Simulation summary

Formula; Symmetry; System; lab value; Theory; Volume [Å³/atom]
NiSc; Pm3̄m, #221; ε_biax = +1.5% in the (001) plane; unstrained NiSc (Pm-3m): volume 15.94 Å³/atom (diffraction); PBEsol; 15
HfSi₄Ta₃; Pmma, #51; at 6 gigapascals; -; LDA; 15
SbTe₄V; P6̄m2, #187; -; -; PBE+D3(BJ); 27
EuPbSeTe; R3m, #160; ε_biax = -1.5% in the (0001) plane; -; PBEsol; 30
Na3V4Au; Pmmn; -; -; PBE; 24
SrCrO4; I41/amd; -; SrCrO4 (P21/c): volume 14.26 Å³/atom (diffraction); RPBE; 17
CuCr2O4; Fd-3m; -0.75% biaxial strain in the (111) plane; unstrained CuCr2O4 (I41/amd): volume 10.13 Å³/atom (295 K, diffraction); PBE; 10
ordered W₀.₆Mo₀.₄; C2/m, #12; ε_biax = -2% in the (010) plane; -; PET-OMAD-S (machine-learned potential); 15
CoFeNiPt; Pmmm, #47; -; -; PBEsol; 12
AlB₃N₄; P6̄m2, #187; -; -; PBE+D3(BJ); 10
Cr₃O₈TaTl₂; R3̄m, #166; -; -; PBE+U; 14
BiIO₂Sr; Cmcm, #63; uniaxially strained by -1.5% along [100]; unstrained BiIO2Sr (Cmcm): volume 22.80 Å³/atom (diffraction); PBEsol; 22
AgAsSr; P6₃/mmc, #194; -; volume 24.55 Å³/atom (diffraction); PBE; 26
SiO2; C2; -1% uniaxial strain along [010]; unstrained SiO2 (P3121): volume 12.56 Å³/atom (diffraction); non-SCC DFTB (tight binding); 16
O₅Pb₂SnZn; P3m1, #156; -; -; rev-vdW-DF2; 16
cubic cadmium indium sulfide; -; -; volume 22.48 Å³/atom (diffraction); r2SCAN; 23